DFT results

Q: What does LDA give for the (001) surface plane of lithium iodide in Fm-3m (11.8 Å film) (remark: doubtful: it includes the strain energy of another functional's geometry)?
A: The surface energy is 0.18 J m⁻².

Q: What does RPBE give for GeSiO4 in C2 (remark: doubtful: it includes the strain energy of another functional's geometry)?
A: The enthalpy of formation is -1.91 eV per atom.

Task: estimate the MACE-MPA-0 (machine-learned potential) result for the (100) surface plane of Sr2ZrTiO6 in I4/m (11.2 Å film).
Answer: surface energy 0.90 J m⁻²

Task: estimate the PBE result for the (010) surface plane of TiIrSi2 in P21/m (6.0 Å film).
Answer: vacuum work function 4.76 eV

Task: estimate the PBE result for the (110) surface plane of Heusler Co2FeSi (7.9 Å film).
Answer: average nearest-neighbor distance 2.385 Å, height difference between the highest and lowest nuclei in the film 6.042 Å and shortest interatomic contact 2.338 Å

Task: estimate the PBEsol result for V2MnFe in P4/mmm.
Answer: unit-cell parameter a 2.839 Å and length of lattice vector c 5.651 Å

Q: What does PBEsol give for Hf substituting for Ti in rock-salt TiC in Fm-3m (1 in 16)?
A: The mean density of states in a window of roughly ±0.4 eV centred on EF is 0.159 states/eV per atom.

Q: What does LDA give for the (0001) surface of ScInO3 in R-3 (14.5 Å film)?
A: The VBM depth below vacuum is 6.53 eV.

Task: estimate the HSE06 result for Ta2Mo2O11 in R-3m.
Answer: calculated band gap Eg 3.99 eV

Task: estimate the PBE result for a neutral Hf-on-Ti antisite (site 2 of 2) in HfZrTi2O8 in P2 (24-atom cell).
Answer: calculated widest DOS gap near the Fermi level EF 3.341 eV and calculated E_LUMO − E_HOMO 3.341 eV

Task: estimate the PBE result for a (010) slab of zirconium dioxide (about 8 Å thick, with Hf for the outermost Zr).
Answer: average nearest-neighbor distance 2.018 Å, thickness excluding van der Waals radii 6.806 Å and nearest-neighbor distance between a substituted site and the rest of the film 1.913 Å

Q: What does HSE06@PBE give for the (010) surface of AgTlTe in Pnma (7.4 Å film)?
A: The VBM depth below vacuum is 5.12 eV.

Task: estimate the PET-MAD-S 1.6+D3(BJ) (machine-learned potential) result for MoSeS in Pm.
Answer: average volume per atom 19.3 A^3/atom

Q: What does PBE give for the (11-20) surface plane of ScAlN2 in P-6m2 (7.0 Å film)?
A: The VBM depth below vacuum is 3.37 eV.

As measured, PbSe (Fm-3m) has an electron affinity of 4.2 eV.
Task: estimate the HSE06 result for the (110) surface plane of rocksalt lead(II) selenide (13.2 Å film).
Answer: E_vac − E_CBM 3.58 eV

Q: What does PBE give for the (10-10) surface plane of 2H-gallium antimonide (15.2 Å film)?
A: The surface energy is 0.38 J m⁻².

Experiment gives BaTiO3 (R3m) a = 5.656, c = 6.953 Å (diffraction). Experiment gives BaTiO3 (perovskite, P4mm) a density of 6.02 g/cm³.
Q: What does PBEsol give for rhombohedral BaTiO3 in R3m?
A: The unit-cell parameter a is 5.635 Å, the length of lattice vector c is 6.923 Å, the mass density is 6.101 g/cm³, the average nearest-neighbor distance is 2.064 Å and the avg. distance from Ba to its 12 NNs is 2.822 Å.

Q: What does PBEsol give for VTaC2 in P4/mmm?
A: The c13 is 120.7 GPa, the c33 is 741.0 GPa, the c44 is 186.1 GPa, the isotropic Poisson ratio (VRH) is 0.220, the aggregate compressional wave velocity VP is 7.715 km s⁻¹ and the polycrystalline transverse sound velocity is 4.623 km s⁻¹.

Task: estimate the PET-OMAD-S (machine-learned potential) result for InGaN2 in Cm.
Answer: bulk modulus B 151 GPa

Q: What does PBEsol give for a neutral Te-site vacancy (next to 3 Sb) in a sheet of SbInSeTe2 (35-atom cell) (remark: doubtful)?
A: The E_vac − E_CBM is 4.43 eV.

Q: What does SCAN give for P substituting for C (next to 6 Ti) in NbTi3C4 in R-3m (1 in 16) (remark: doubtful: it includes the strain energy of another functional's geometry)?
A: The substitutional energy is 1.06 eV.

In experiments on GaAlO3 (alloy, R-3c), the band gap is 6.45 eV (film, XPS energy-loss onset).
Q: What does GLLB-SC give for GaAlO3 in R-3?
A: The calculated band gap Eg is 6.71 eV.

Task: estimate the rVV10 result for a sheet of MoTe4Br in P-1 (1 layer).
Answer: enthalpy of formation -0.15 eV per atom

Q: What does PW91 give for a neutral Cu interstitial defect in rhombohedral aluminium carbide (28-atom cell, C-rich) (remark: doubtful: it includes the strain energy of another functional's geometry)?
A: The formation energy is 3.27 eV.

Q: What does LDA give for a Ti-on-Sc substitution in ScVC2 in R-3m (25% Ti)?
A: The mean density of states in a window of roughly ±0.4 eV centred on EF is 0.306 states/eV per atom.

Q: What does PBE0 give for a Cl-on-S substitution (next to 3 Ti) in TiSnS4 in P-3m1 (1 in 16) (remark: doubtful)?
A: The total spin moment ms of the cell is 0.500 Bohr magnetons and the largest on-site spin moment is 0.149 Bohr magnetons.

Experiment gives AgI (F-43m) a volume of 34.31 Å³/atom (diffraction).
Task: estimate the RPBE result for silver(I) iodide in F-43m.
Answer: average volume per atom 39.9 A^3/atom

Q: What does r²SCAN give for D03 Mg3La?
A: The isotropic Poisson ratio (VRH) is 0.203, the aggregate compressional wave velocity VP is 4.798 km s⁻¹, the polycrystalline transverse sound velocity is 2.928 km s⁻¹ and the elastic-constant Debye temperature TD is 324.0 K.

Task: estimate the optB88-vdW result for the (11-20) surface plane of RbPb2AsBr2 in P-6m2 (6.4 Å film).
Answer: VBM depth below vacuum 4.42 eV

Task: estimate the PBEsol result for a Sb-on-Ti substitution in dolomite-type BaB2TiO6 in R-3 (1 in 4).
Answer: substitutional energy 6.63 eV

In the lab, LiNbO3 (R3c) shows a volume of 10.62 Å³/atom (293 K, diffraction).
Task: estimate the PBE result for ferroelectric LiNbO3 in R3c.
Answer: average volume per atom 10.9 A^3/atom

Q: What does PBEsol give for a (100) film of HfWNi4 (about 8 Å thick ({001} on the underlying tetragonal axes), with Fe for the outermost Ni)?
A: The calculated band gap Eg is 0.00 eV.